Simulation summary

At the LDA level, SnGe3Se3Te (space group Pm) (+1.12% shear strain between [010] and [100]) (remark: doubtful: the gap is so narrow that the bands may be inverted) shows a hole eff. mass (directional harmonic avg.) of 0.267 m_0. According to optB88-vdW, monoclinic C₈H₆O₂ (space group #14) (remark: doubtful) has a hole eff. mass (directional harmonic avg.) of 4.533 m_0. According to GGA-PBEsol, monoclinic Y₆As₂SbBi₃ (space group #12) (-3% strain applied along the [100] axis) has a volume per atom of 27.1 A^3/atom. According to r²SCAN, FeMnSb2O8 (space group Cmmm) has a magnetic moment per atom of 0.75 Bohr magnetons per atom. At the r²SCAN+rVV10 level, WSn4S8Se2 (space group P3m1) shows a heat of formation of -0.50 eV per atom. According to vdW-DF2, monoclinic N₂Te₃O₂ (space group #15) (remark: doubtful) has an electronic density of states near the Fermi level (within about 0.4 eV) of 0.181 states/eV per atom. At the rev-vdW-DF2 level, orthorhombic C₂Cl₄N₃P (space group #63) shows a CBM effective mass of 4.87 m_0. At the PET-MAD-S 1.6 (machine-learned potential) level, trigonal AgScSe₂ (space group #156) shows a frequency of the lowest Γ-point optical mode (negative values denote imaginary frequencies) of 49.24 1/cm. At the r²SCAN level, rhombohedral Ag₄CuBr₅ (space group #160) shows a CBM effective mass of 0.22 m_0. At the r²SCAN level, orthorhombic Cs₃AuGe₄ (space group #59) (-0.5% strain applied along the [010] axis) shows a calculated lowest direct band-gap energy E_dir of 1.196 eV. At the LDA+SOC level, hexagonal U₂Hf (space group #191) shows a volume per atom of 19.2 A^3/atom. According to GGA-PBEsol, C13H11Br2N2Sb (space group Cm) (remark: doubtful: two programs disagree under PBEsol) has a volume per atom of 13.2 A^3/atom. As measured, it has a volume of 12.23 Å³/atom (120 K, diffraction). According to optPBE-vdW, cubic AuSnSb (space group #216) has a volume per atom of 27.2 A^3/atom. At the rev-vdW-DF2 level, monoclinic NbB₂F₈ (space group #12) (constrained to the VB₂F₈ lattice) shows an electronic density of states near the Fermi level (within about 0.4 eV) of 0.743 states/eV per atom. According to r²SCAN, NiVO4 (space group P2/c) (-2.25% uniaxial strain along [010], other dimensions held) has a mean nearest-neighbour distance of 1.818 Å, a shortest Ni–neighbor distance in the first coordination shell of 1.880 Å and a longest center-to-vertex distance in the Ni coordination polyhedron of 1.950 Å. At the HSEsol level, cubic MgZrIrAl (space group #216) shows a CBM effective mass of 1.15 m_0. At the HSE06 level, tetragonal TaAl₈ (space group #139) shows a volume per atom of 16.3 A^3/atom. At the PET-OMat-S (machine-learned potential) level, trigonal ordered GaP₀.₅As₀.₅ (space group #164) shows a volume per atom of 18.5 A^3/atom. According to vdW-DF-cx, tetragonal Cd₂GeTe₄ (space group #121) has a CBM effective mass of 0.15 m_0. At the TM level, YGaI2Cl2 (space group P-1) (+2% biaxial strain in the (001) plane, other dimensions held) shows a calculated electronic band gap of 1.90 eV. At the r²SCAN level, hexagonal CrCoGe (space group #194) shows an electronic density of states near the Fermi level (within about 0.2 eV) of 0.540 states/eV per atom, a spin polarization near the Fermi level of 29.97 % and a largest local spin magnetic moment μ_spin of 2.710 μB. At the vdW-DF level, CrMn2I6 (space group C2/m) shows a largest local spin magnetic moment μ_spin of 4.488 μB. According to r²SCAN, orthorhombic Cu₂CdSnSe₄ (copper cadmium tin selenide) (space group #25) has an electronic density of states near the Fermi level (within about 0.4 eV) of 0.158 states/eV per atom and a relative energy vs. I-42m ordering of 32.25 meV per atom. According to GGA-PBEsol, orthorhombic TiRh₅ (space group #65) has a calculated electronic band gap of 0.00 eV. According to PET-OMAD-S (machine-learned potential), tetragonal Hf₅W₄ (space group #139) has a volume per atom of 18.6 A^3/atom. According to HSE06, Rb2O (space group I41/amd) has a calculated lowest direct band-gap energy E_dir of 0.764 eV. According to LDA, C2H8IN (space group C2/m) (at 3 GPa) (remark: doubtful) has a CBM effective mass of 0.74 m_0. At the PBEsol+D3(BJ) level, orthorhombic ordered GaAs₀.₅Sb₀.₅ (space group #39) (remark: doubtful: the gap is so narrow that the bands may be crossed or inverted) shows a calculated lowest direct band-gap energy E_dir of 0.048 eV. Measurements on GaAs0.5Sb0.5 (alloy, F-43m) find a band gap of 0.81 eV. According to PET-OMAD-S (machine-learned potential), trigonal PbCdSeTe (space group #156) has a frequency of the lowest Γ-point optical mode (negative values denote imaginary frequencies) of 11.57 1/cm. According to rMS-RPBEl, V2Nb3MoC4 (space group P3m1) has an electronic density of states near the Fermi level (within about 0.2 eV) of 0.692 states/eV per atom, a spin polarization near the Fermi level of -1.11 % and a largest local spin magnetic moment μ_spin of 0.170 μB. At the TASK level, NaCuCdS2 (space group P3m1) shows a CBM effective mass of 0.26 m_0. At the GGA-PBEsol level, BaSrAg2AsSb (space group Imm2) shows a volume per atom of 27.3 A^3/atom.